Simulation summary

| Crystal | Space group | System | expt. | Method | Remark | Result |
|---|---|---|---|---|---|---|
| 2H delafossite CuYO2 | - | tungsten on the copper site, substitution level 1/8 | - | r2SCAN+rVV10 | - | substitution energy 3.62 eV |
| tetragonal PdCo3Fe4 | I4/mmm | nickel on the cobalt site (next to 4 Co and 8 Fe), substitution level 1/12 | - | DFT (PBEsol) | - | substitution energy 0.04 eV |
| monoclinic Sc2SbSe | C2/m | - | - | r2SCAN meta-GGA | - | density of states N(E) averaged over approximately EF ± 0.4 eV 0.485 states/eV per atom; GH 46.57 GPa; Hill Young's modulus EH 116.0 GPa; Voigt-Reuss-Hill Poisson ratio ν_VRH 0.246; longitudinal acoustic velocity (polycrystalline average) 5.116 km/s; vt (polycrystal) 2.970 km/s |
| tetragonal AlSc3As4S16 | I-4 | - | - | HSE06 hybrid DFT | doubtful: the cell and its end members may not have kept one structure | ScAsS4–AlAsS4 mixing energy (I-4 endmembers as reference) 1.929 meV/atom |
| tetragonal AgLuFr2Br6 | I4/mmm | - | - | r2SCAN meta-GGA | - | calculated max. energy gap near EF 3.557 eV; calculated HOMO-LUMO energy gap ΔEHL 3.557 eV |
| Ba3Y4O9 | R3 | K substituting for Y (site 2 of 4), 1 in 8 | undoped Ba3Y4O9 (R3): band gap 5.59 eV (powder, diffuse reflectance) | DD-RSH-CAM | doubtful | calculated max. energy gap near EF 2.265 eV |
| L21 CuNi2Sb | - | neutral copper-site vacancy, supercell of 32 atoms | - | r2SCAN meta-GGA | - | mean outward relaxation of the nearest neighbours around the defect 0.035 Å; displacement d_max of the most displaced host atom 0.047 Å |
| tetragonal InPd2Y2 | P4/mbm | - | - | OFR2 | doubtful | density of states N(E) averaged over approximately EF ± 0.2 eV 0.479 states/eV per atom |
| monoclinic CdZnCa2As2 | P2/m | - | - | r2SCAN meta-GGA | - | conduction-band effective mass 0.32 m₀ |
| monoclinic W2CaSrO8 | P2 | - | - | DFT (PBEsol) | - | compression modulus 82 GPa |
| hexagonal WTaSe4 | P-6m2 | neutral tungsten antisite on the selenium site (next to 3 W), supercell of 24 atoms | - | r2SCAN+rVV10 | - | density of states N(E) averaged over approximately EF ± 0.4 eV 0.497 states/eV per atom |
| ZnGeO3 ilmenite | - | manganese on the zinc site, substitution level 1/8 | - | DSH | - | calculated max. energy gap near EF 4.840 eV; calculated HOMO-LUMO energy gap ΔEHL 4.840 eV; net spin magnetic moment per cell 5 μ_B; maximum local spin moment 4.440 μ_B |
| tetragonal Al2ScSi | I-4m2 | (1 0 0) facet, 3.9 Å slab | - | DFT (PBEsol) | - | density of states N(E) averaged over approximately EF ± 0.2 eV 0.763 states/eV per atom |
| zinc blende InN | - | niobium on the indium site, substitution level 1/16 | - | SOGGA | doubtful | net spin magnetic moment per cell 0.434 μ_B; maximum local spin moment 0.046 μ_B |
| orthorhombic Mg2GeO4 | Fddd | (0 0 1) facet, 10.8 Å slab | - | r2SCAN meta-GGA | - | CBM depth below vacuum 3.41 eV |
| gray As | R-3m | 2D sheet, 3 layers thick | - | DFT-LDA | - | cleavage energy Ecl 0.65 J/m² |